Calculated properties

RuWCN (space group P6_3mc, hexagonal) by PBEsol -> atomic volume 10 Å^3/atom
magnesium mercury selenide (MgHgSe2) (space group R3m, rhombohedral), +1.6% biaxial strain in the (0001) plane by vdW-DF-C09 -> atomic volume 28 Å^3/atom
BaPbZr2O6 (space group Pm) by LDA -> me* 0.68 mₑ
δ-AuSn by PBE -> a 4.413 angstrom, c 5.657 angstrom, ρ_calc 10.99 g/cc, ⟨dNN⟩ 2.871 angstrom [measured: a = 4.32 Å (NiAs type), density = 11700 kg/m³, or 11.7 g/cm³ (δ)]
NbSb2 (space group C2/m), -2.4% biaxial strain in the (010) plane by PET-OMAD-S (machine-learned potential) -> atomic volume 22 Å^3/atom [measured: unstrained NbSb2 (C2/m): volume = 22.35 Å³/atom (diffraction)]
platinum hafnium silicide (Pt2HfSi) (space group P2_1/m, monoclinic) by r2SCAN+rVV10 (remark: doubtful: it includes the strain energy of another functional's geometry) -> E_f -0.9 eV atom⁻¹
CaHBO3 (space group P21/c), +2% biaxial strain in the (001) plane by MACE-MPA-0 (machine-learned potential) -> atomic volume 11 Å^3/atom [measured: unstrained CaHBO3 (P21/c): volume = 10.61 Å³/atom (diffraction)]
ZrGe3O8 (space group P2/m, monoclinic), on the lattice of ZrTi3O8 by PBEsol -> ⟨dNN⟩ 1.963 angstrom, average of the 6 shortest interatomic distances from the Ge site 1.957 angstrom